Volume: theory against experiment

### VSiO(PO4)2 (P4/ncc)
| source | value | notes |
|---|---|---|
| r2SCAN+U | 11.97 Å³/atom | calculated |
| lab | 12.02 Å³/atom | diffraction |

### MgHg2 (I4/mmm)
| source | value | notes |
|---|---|---|
| MACE-MPA-0 (machine-learned potential) | 22.55 Å³/atom | calculated |
| DFT (PBEsol) | 21.11 Å³/atom | calculated |
| r2SCAN meta-GGA | 21.73 Å³/atom | calculated |
| PET-OMat-S (machine-learned potential) | 22.88 Å³/atom | calculated |
| DFT (PBE) | 22.77 Å³/atom | calculated |
| lab | 21.60 Å³/atom | diffraction |

### Cs2Mn3Te4 (Ibam)
| source | value | notes |
|---|---|---|
| r2SCAN meta-GGA | 36.02 Å³/atom | calculated |
| DFT (PBE) | 35.41 Å³/atom | calculated |
| r2SCAN+rVV10 | 34.73 Å³/atom | calculated |
| lab | 35.18 Å³/atom | 108 K, diffraction |

### K3BP2 (C2/c)
| source | value | notes |
|---|---|---|
| HSE06 hybrid DFT | 29.31 Å³/atom | calculated |
| r2SCAN meta-GGA | 28.97 Å³/atom | calculated |
| DFT (PBE) | 29.67 Å³/atom | calculated |
| vdW-DF | 30.11 Å³/atom | calculated |
| DFT (PBEsol) | 28.09 Å³/atom | calculated |
| lab | 29.20 Å³/atom | diffraction |

### C5H4O2 (Pna21)
| source | value | notes |
|---|---|---|
| r2SCAN+rVV10 | 9.49 Å³/atom | calculated |
| lab | 10.04 Å³/atom | 150 K, diffraction |

### Nd3Fe5O12 garnet
| source | value | notes |
|---|---|---|
| r2SCAN+U | 12.63 Å³/atom | calculated |
| lab | 12.54 Å³/atom | 298 K, diffraction |
| lab | 12.60 Å³/atom | 293 K, diffraction |

### D022-TiGa3
| source | value | notes |
|---|---|---|
| SevenNet-l3i5 (machine-learned potential) | 15.95 Å³/atom | calculated |
| r2SCAN meta-GGA | 15.44 Å³/atom | calculated |
| DFT-LDA | 14.74 Å³/atom | calculated |
| DFT (PBE) | 15.93 Å³/atom | calculated |
| DFT (PBEsol) | 15.21 Å³/atom | calculated |
| lab | 15.75 Å³/atom | diffraction |
| lab | 15.67 Å³/atom | diffraction |

### C10H12O4N2 (P-1)
| source | value | notes |
|---|---|---|
| BEEF-vdW | 9.783 Å³/atom | calculated |
| r2SCAN+D3(BJ)-ATM | 8.652 Å³/atom | calculated |
| HSE06+D3 | 8.707 Å³/atom | calculated |
| rVV10 | 8.625 Å³/atom | calculated |
| HSE06+D3(BJ) | 8.835 Å³/atom | calculated |
| lab | 9.23 Å³/atom | 294 K, diffraction |

### PtTe2 (P-3m1)
| source | value | notes |
|---|---|---|
| DFT (PBE) | 25.93 Å³/atom | calculated |
| r2SCAN meta-GGA | 26.07 Å³/atom | calculated |
| HISS | 25.77 Å³/atom | calculated |
| DFT (PBEsol) | 24.22 Å³/atom | calculated |
| HSE06 hybrid DFT | 25.2 Å³/atom | calculated |
| lab | 24.43 Å³/atom | diffraction |

### C4H7NO4 (P21)
| source | value | notes |
|---|---|---|
| r2SCAN+rVV10 | 7.91 Å³/atom | calculated |
| lab | 8.23 Å³/atom | 100 K, diffraction |
| lab | 8.42 Å³/atom | diffraction |

### Fe2TlS3 (Cmcm)
| source | value | notes |
|---|---|---|
| DFT (PBE) | 22.28 Å³/atom | calculated |
| r2SCAN meta-GGA | 22.74 Å³/atom | calculated |
| DFT (PBEsol) | 18.98 Å³/atom | calculated |
| lab | 22.03 Å³/atom | diffraction |

### Na3MgHP2O8 (P-1)
| source | value | notes |
|---|---|---|
| r2SCAN meta-GGA | 10.79 Å³/atom | calculated |
| HSE06 hybrid DFT | 10.92 Å³/atom | calculated |
| r2SCAN+rVV10 | 10.65 Å³/atom | calculated |
| lab | 10.91 Å³/atom | 293 K, diffraction |

### PrB2O4Cl (P-1)
| source | value | notes |
|---|---|---|
| r2SCAN meta-GGA | 13.24 Å³/atom | calculated |
| HSE06 hybrid DFT | 13.34 Å³/atom | calculated |
| r2SCAN+rVV10 | 13.07 Å³/atom | calculated |
| lab | 13.12 Å³/atom | diffraction |

### C5H4Br2S4 (P21/c)
| source | value | notes |
|---|---|---|
| r2SCAN+rVV10 | 16.41 Å³/atom | calculated |
| lab | 17.46 Å³/atom | 294 K, diffraction |

### NaB6C6N12H30I (R-3)
| source | value | notes |
|---|---|---|
| r2SCAN+rVV10 | 9.95 Å³/atom | calculated |
| lab | 10.73 Å³/atom | diffraction |

### B1 LiBr
| source | value | notes |
|---|---|---|
| DFT (PBE) | 20.92 Å³/atom | calculated |
| PET-MAD-S 1.6 (machine-learned potential) | 20.45 Å³/atom | calculated |
| DFT (PBEsol) | 19.79 Å³/atom | calculated |
| PBE0 | 20.58 Å³/atom | calculated |
| HSE06 hybrid DFT | 20.58 Å³/atom | calculated |
| lab | 20.81 Å³/atom | diffraction |